hcp Ag by DFT-r2SCAN → softest optical mode frequency at q = 0 (negative if unstable) 64.00 cm^-1
CaAg2Ge2 (#139), +2% uniaxial strain along [110] by DFT-PBEsol → cell volume per atom 20.0 Å3/atom [observed: unstrained CaAg2Ge2 (I4/mmm): volume = 20.49 Å³/atom (diffraction)]